Calculated properties

With DD-r²SCANH, we obtain for neutral interstitial sulfur (S_i) in Cd6SSe2Te3 (space group P-4m2, #115) (supercell of 24 atoms) a calculated width of the largest electronic gap close to EF of 1.724 eV and a calculated HOMO-LUMO energy gap ΔEHL of 1.724 eV.

Calculations on a barium dopant on an actinium site (Ba_Ac) in BiAcNa2Se4 (space group P2/m, #10) (sublattice concentration 1/4) with HSE yield a calculated width of the largest electronic gap close to EF of 1.921 eV and a calculated HOMO-LUMO energy gap ΔEHL of 0.000 eV.

Calculations on a neutral zirconium-on-bismuth antisite defect (Zr_Bi) (site 2 of 2) in ZrBi2CaO6 (space group R3, #146) (supercell of 30 atoms) with LDA (remark: doubtful) yield a calculated width of the largest electronic gap close to EF of 1.562 eV.

Calculations on Y2Sc4O9 (space group Cm) with r²SCANh yield a calculated width of the largest electronic gap close to EF of 5.063 eV and a calculated HOMO-LUMO energy gap ΔEHL of 5.063 eV.

With HSE, we obtain for a neutral aluminum-on-gallium antisite defect (Al_Ga) in AlGaS3 (space group R32, #155) (supercell of 40 atoms) a calculated width of the largest electronic gap close to EF of 2.397 eV and a calculated HOMO-LUMO energy gap ΔEHL of 2.397 eV.

Calculations on a lithium dopant on a cadmium site (Li_Cd) (site 2 of 4) in ZnCdSSe (space group R3m, #160) (sublattice concentration 1/12) with WC yield a calculated width of the largest electronic gap close to EF of 0.790 eV and a calculated HOMO-LUMO energy gap ΔEHL of 0.000 eV. Experiment gives Cd0.5Zn0.5S0.5Se0.5 (wurtzite, P63mc) a band gap of 2.45 eV (film, 300 K, optical transmission).

With HSE06+D3(BJ), we obtain for a neutral selenium-on-tin antisite defect (Se_Sn) (next to 1 S and 5 Se) in Sn2Ge2SSe7 (space group Pm, #6) (supercell of 24 atoms) a calculated width of the largest electronic gap close to EF of 0.788 eV and a calculated HOMO-LUMO energy gap ΔEHL of 0.788 eV.

Calculations on a chlorine dopant on a fluorine site (Cl_F) (3-fold site) in NiF4 (space group P-1, #2) (sublattice concentration 1/28) with HSE yield a calculated width of the largest electronic gap close to EF of 5.157 eV, a calculated HOMO-LUMO energy gap ΔEHL of 5.157 eV, a total spin moment per cell of 14 Bohr magnetons and a maximum local spin moment of 1.792 Bohr magnetons.